DFT results

When MoNbN2 [Pmm2] (-3.6% isotropic strain within the (001) plane) is calculated with PBEsol, the calculated band gap is 0.00 eV. We ran LDA on δ-H4NBr and found that its calculated band gap is 4.38 eV. When ZnSb (zinc monoantimonide) [Pbca] (keeping the CdSb lattice) is calculated with LDA, the calculated band gap is 0.00 eV. In the lab, unstrained ZnSb (orthorhombic, Pbca) shows a band gap of 0.5 eV (indirect). We ran HSE06 on Au2K2I3Br3 [Fmm2] (keeping the K2Au2I3Cl3 lattice) and found that its calculated band gap is 0.66 eV. When ReWTaAsP2 [Cm] is calculated with PBE, the calculated band gap is 0.00 eV. When LiSi2N3 [Cmc21] (+1.12% shear, axes [100] and [001]) is calculated with HSE06@PBE, the calculated band gap is 6.54 eV. Experiment gives unstrained LiSi2N3 (Cmc21) a band gap of 6.4 eV (powder). We ran PBE on TiSnS4 [C2/m] and found that its calculated band gap is 0.00 eV. We ran r²SCAN on ZrSiC2 [P63mc] and found that its calculated band gap is 1.14 eV. We ran PBE0 on LuCrO3 [Pnma] (at 9 GPa) (remark: not the ground state) and found that its calculated band gap is 5.07 eV. When h-scandium mononitride is calculated with HSE06, the calculated band gap is 1.44 eV. When ScN (rock salt, Fm-3m) is measured, the band gap is 1.2 eV (ARPES). When TiAl2BaO6 [P4/mmm] (external pressure of 1.5 GPa) is calculated with AM05, the calculated band gap is 0.41 eV. We ran GW (G₀W₀@PBE) on HfTiO4 [Cmmm] and found that its calculated band gap is 3.78 eV. As measured, HfTiO4 (orthorhombic, Pbcn) has an optical gap of 3.42 eV (film, annealed, indirect allowed transition, XPS Hf:Ti 0.38:0.62, optical absorption).